crystal	space group	case	theory	result	measured
monoclinic Si4C3Ge	Pm	B substituting for C (site 3 of 3), 16.7% B-doped	DFT (PBEsol)	lattice constant a 5.517 Å; lattice constant b 3.174 Å; lattice constant c 5.796 Å; mean distance from the doped site to its 4 nearest neighbours 1.950 Å; change in volume per atom 1.795 %	-
monoclinic Ga4Al3Sb7	Cm	-	DFT (r2SCAN)	lattice constant a 7.534 Å; lattice constant b 4.349 Å; lattice constant c 24.99 Å	-
TaTi3Si4	Pmmm	Sb substituting for Si (site 1 of 2), 1 in 16	DFT (PBEsol)	lattice constant a 3.562 Å; lattice constant b 4.428 Å; lattice constant c 7.557 Å; mean distance from the doped site to its 12 nearest neighbours 2.887 Å; change in volume per atom 2.923 %	-
trigonal Co2NiSi6	P-3m1	-	DFT (PBE)	lattice constant a 3.791 Å; lattice constant c 9.349 Å	-
rhombohedral AlGaMgO4	R3m	Ge substituting for Al, 1 in every 4 substituted	DFT (PBE)	lattice constant a 3.208 Å; lattice constant c 25.61 Å; mean distance from the doped site to its 6 nearest neighbours 2.186 Å; change in volume per atom 2.264 %	-
chalcopyrite ZnGeAs2	I-42d	Se substituting for As, 1-in-16 doping, with +3% equibiaxial strain parallel to (001)	DFT (PBEsol)	lattice constant a 5.829 Å; lattice constant c 10.92 Å; mean distance from the doped site to its 4 nearest neighbours 2.555 Å; change in volume per atom 0.650 %	-
InSbNi2O6	R3	Sn substituting for In, 1 in 4	DFT (PBEsol)	lattice constant a 5.215 Å; lattice constant c 14.00 Å; mean distance from the doped site to its 6 nearest neighbours 2.133 Å; change in volume per atom 0.570 %	-
sinoite (Si2N2O)	-	-	DFT (LDA)	lattice constant a 8.887 Å; lattice constant b 5.495 Å; lattice constant c 4.844 Å	a = 8.872, b = 5.492, c = 4.849 Å (diffraction, on the paper's own axes)
cubic CaSO4	F-43m	-	DFT (PBE)	lattice constant a 8.515 Å; density 1.464 g/cm³; mean distance to the nearest neighbour 1.603 Å; shortest distance between two atoms 1.483 Å	CaSO4 (anhydrite, Cmcm): density = 2970 kg/m³ (single crystal)
BiSbTe3	-	ultrathin sheet	DFT (PBE)	lattice constant a 4.368 Å; lattice constant b 7.575 Å; mean distance to the nearest neighbour 3.078 Å; height between the outermost atoms 7.493 Å; mean distance from Te to its 3 nearest neighbours 3.101 Å	-
rhombohedral ordered Mg0.5Zn0.5Se	R3m	Sb substituting for Mg, 1 in every 7 substituted	DFT (PBE)	lattice constant a 4.148 Å; lattice constant c 20.84 Å; mean distance from the doped site to its 4 nearest neighbours 2.846 Å; change in volume per atom 2.431 %	-
hexagonal MoCu2Rh	P-6m2	Mn substituting for Mo, 11.1% Mn-doped	DFT (LDA)	lattice constant a 2.613 Å; lattice constant c 8.611 Å; mean distance from the doped site to its 12 nearest neighbours 2.602 Å; change in volume per atom -0.935 %	-
trigonal TiTaNb2N4	P3m1	C substituting for N (next to 3 Ta and 3 Ti), 25% C doping, +1.5% biaxial strain in the (0001) plane	DFT (PBEsol)	lattice constant a 2.990 Å; lattice constant c 10.72 Å; mean distance from the doped site to its 6 nearest neighbours 2.140 Å; change in volume per atom -0.209 %	-
HfS2	-	ultrathin sheet	DFT (PBEsol)	lattice constant a 3.597 Å; mean distance to the nearest neighbour 2.533 Å; height between the outermost atoms 2.900 Å; mean distance from S to its 3 nearest neighbours 2.533 Å	-
orthorhombic InAs	Imm2	Cd substituting for In, 1-in-16 doping, with +2.25% equibiaxial strain parallel to (110)	DFT (PBE)	lattice constant a 4.300 Å; lattice constant b 4.463 Å; lattice constant c 6.312 Å; mean distance from the doped site to its 4 nearest neighbours 2.688 Å; change in volume per atom -0.362 %	-
orthorhombic TiAl4	Immm	-	DFT (PBE)	lattice constant a 3.001 Å; lattice constant b 3.906 Å; lattice constant c 14.05 Å	-
SnO	Pmn21	F substituting for O, 1 in 16	PBE+D3(BJ)	lattice constant a 3.316 Å; lattice constant b 5.631 Å; lattice constant c 4.001 Å; mean distance from the doped site to its 3 nearest neighbours 2.370 Å; change in volume per atom -0.167 %	-
hexagonal NaPt3B	P6/mmm	-	DFT (r2SCAN)	lattice constant a 5.554 Å; lattice constant c 5.541 Å	a = 5.547, c = 5.504 Å (diffraction)
trigonal HfSSe	P3m1	Te substituting for Se (site 1 of 3), 1 in every 12 substituted	PBE+D3(BJ)	lattice constant a 3.669 Å; lattice constant c 17.88 Å; mean distance from the doped site to its 3 nearest neighbours 2.863 Å; change in volume per atom 0.888 %	-
ZrTiSi4	F222	-	DFT (PBEsol)	lattice constant a 4.923 Å; lattice constant b 8.419 Å; lattice constant c 8.726 Å; density 4.618 g/cm³; mean distance to the nearest neighbour 2.587 Å; shortest distance between two atoms 2.571 Å	-
Cr3Si-type Nb3Al	-	W substituting for Nb, 1 in every 24 substituted	DFT (r2SCAN)	lattice constant a 5.169 Å; mean distance from the doped site to its 14 nearest neighbours 2.973 Å; change in volume per atom -0.521 %	-
β-tin Si	I41/amd	-	DFT (LDA)	lattice constant a 4.764 Å; lattice constant c 2.623 Å; density 3.133 g/cm³; mean distance to the nearest neighbour 2.471 Å; shortest distance between two atoms 2.471 Å	Si (Fd-3m): density = 2.33 g/cm³ (bulk)
hexagonal Ti3Al	P63/mmc	Mg substituting for Ti, 1-in-18 doping, with -2.25% equibiaxial strain parallel to (0001)	DFT (PBEsol)	lattice constant a 5.555 Å; lattice constant c 4.684 Å; mean distance from the doped site to its 12 nearest neighbours 2.839 Å; change in volume per atom 0.503 %	-
CuPt-ordered InGaSb2	R3m	Pb substituting for In, 1 in 7	DFT (r2SCAN)	lattice constant a 4.516 Å; lattice constant c 22.18 Å; mean distance from the doped site to its 4 nearest neighbours 2.914 Å; change in volume per atom 1.688 %	-